{"formula": "cubic ZrO2", "sg": "Fm-3m", "xc": "r²SCAN", "ΔEf [eV/atom]": -3.69, "experiment": "ZrO2 (phase not stated): formation enthalpy -258.2 kcal/mol (298 K)"}
{"formula": "orthorhombic ScSI", "sg": "Pmmn", "xc": "r²SCAN+rVV10, corrected for spin-orbit coupling", "ΔEf [eV/atom]": -1.87}
{"formula": "tetragonal BaMn2Sb2", "sg": "I4/mmm", "xc": "PBE+D3", "remark": "D3 may have made this false", "ΔEf [eV/atom]": -0.49}
{"formula": "orthorhombic Cs2CuCl4", "sg": "Pnma", "xc": "vdW-DF3-opt2", "ΔEf [eV/atom]": -1.57}
{"formula": "rhombohedral Bi2Te3", "xc": "GGA-PBEsol", "ΔEf [eV/atom]": -0.21, "experiment": "formation enthalpy -0.16 eV/atom (298 K)"}
{"formula": "K2Mg(CO3)2", "sg": "R-3m", "xc": "vdW-DF2", "ΔEf [eV/atom]": -2.09}
{"formula": "orthorhombic Rb(H2SeO3)(HSeO3)", "sg": "P2_12_12_1", "xc": "revPBE+D3", "ΔEf [eV/atom]": -1.03}
{"formula": "RuGa2", "sg": "Fddd", "xc": "BEEF-vdW", "ΔEf [eV/atom]": -0.37, "experiment": "formation enthalpy -123 kJ/mol (powder, high-temperature direct synthesis calorimetry)"}
{"formula": "orthorhombic GdNi", "sg": "Cmcm", "xc": "vdW-DF-cx", "ΔEf [eV/atom]": -0.42, "experiment": "formation enthalpy -60 kJ/mol, or -0.31 eV/atom (298 K, high temperature calorimetry)"}
{"formula": "orthorhombic YNiAl2", "sg": "Cmcm", "xc": "revTPSS", "ΔEf [eV/atom]": -0.64}
{"formula": "alpha-Ta5Si3", "xc": "revTPSS", "ΔEf [eV/atom]": -0.71, "experiment": "formation enthalpy -335 kJ/mol (298 K)"}
{"formula": "monoclinic K3GdF6", "sg": "P2_1/c", "xc": "BLYP", "ΔEf [eV/atom]": -3.43}
{"formula": "sphene (CaTiSiO5)", "sg": "C2/c", "xc": "HSE06+D3", "ΔEf [eV/atom]": -3.25, "experiment": "CaTiSiO5 (P21/c): formation enthalpy -613.6 kcal/mol (298 K)"}
{"formula": "phenacite-type Ge3N4", "xc": "revPBE+D3", "ΔEf [eV/atom]": -0.06, "experiment": "Ge3N4 (phase not stated): formation enthalpy -15.1 kcal/mol, or -0.0935 eV/atom (298 K)"}
{"formula": "monoclinic Sb2O5", "sg": "C2/c", "xc": "LAK", "ΔEf [eV/atom]": -1.41, "experiment": "formation enthalpy -232 kcal/mol (298 K)"}
{"formula": "Ag2MoO4", "sg": "Fd-3m", "xc": "PBE+U", "ΔEf [eV/atom]": -1.23, "experiment": "formation enthalpy -840.9 kJ/mol"}
{"formula": "rhombohedral SnP2S6", "sg": "R3", "xc": "HSE", "ΔEf [eV/atom]": -0.33}
{"formula": "berthierite (FeSb2S4)", "xc": "PBE0", "ΔEf [eV/atom]": -0.42, "experiment": "formation enthalpy -256.2 kJ/mol (298.15 K, critical compilation of equilibrium and calorimetric data)"}
{"formula": "monoclinic K3SmAs2S8", "sg": "C2/c", "xc": "r²SCAN+D3", "ΔEf [eV/atom]": -1.10}
{"formula": "Ba2InSbSe5", "sg": "Cmc21", "xc": "r²SCAN+rVV10", "ΔEf [eV/atom]": -1.40}
{"formula": "rhombohedral B4C", "xc": "vdW-DF-cx", "ΔEf [eV/atom]": -0.04, "experiment": "formation enthalpy -71.1 kJ/mol (298.15 K)"}
{"formula": "rock-salt BaSe", "xc": "r²SCAN+D3", "ΔEf [eV/atom]": -2.41, "experiment": "formation enthalpy -89 kcal/mol (298.15 K)"}
{"formula": "orthorhombic Fe3Al2Si4", "sg": "Cmcm", "xc": "rev-vdW-DF2", "ΔEf [eV/atom]": -0.43}
{"formula": "CrB-type NiB", "xc": "revPBE+D3", "ΔEf [eV/atom]": -0.31, "experiment": "formation enthalpy -46 kJ/mol (quoted from thermochemical reference data)"}
{"formula": "orthorhombic LaGaO3", "xc": "GGA-PBEsol", "ΔEf [eV/atom]": -2.77}
{"formula": "orthorhombic SiSe2", "sg": "Ibam", "xc": "r²SCAN+D3", "ΔEf [eV/atom]": -0.49, "experiment": "formation enthalpy -180 kJ/mol (298 K, thermochemical tables)"}
{"formula": "monoclinic Cu2GeS3", "sg": "Cc", "xc": "r²SCAN0", "ΔEf [eV/atom]": -0.50, "experiment": "formation enthalpy -214 kJ/mol, or -0.369 eV per atom (by electromotive force measurements)"}
{"formula": "rock-salt YSb", "sg": "Fm-3m", "xc": "r²SCAN+rVV10", "ΔEf [eV/atom]": -1.41, "experiment": "formation enthalpy -50 kcal/mol (NaCl type)"}
{"formula": "beta-K3AlF6", "sg": "I4/m", "xc": "BEEF-vdW", "ΔEf [eV/atom]": -3.31, "experiment": "K3AlF6 (I41/a): formation enthalpy -3330 kJ/mol (298 K, thermochemical tables)"}
{"formula": "tetragonal Mn2Sb", "sg": "P4/nmm", "xc": "HSEsol", "ΔEf [eV/atom]": -0.22, "experiment": "formation enthalpy -7.8 kcal/mol (298 K)"}
{"formula": "chalcopyrite AgAlSe2", "sg": "I-42d", "xc": "GGA-PBE", "ΔEf [eV/atom]": -0.62}
{"formula": "orthorhombic In2Te3", "sg": "Imm2", "xc": "HSE06, corrected for spin-orbit coupling", "ΔEf [eV/atom]": -0.43, "experiment": "In2Te3 (F-43m): formation enthalpy -0.397 eV/atom (298 K)"}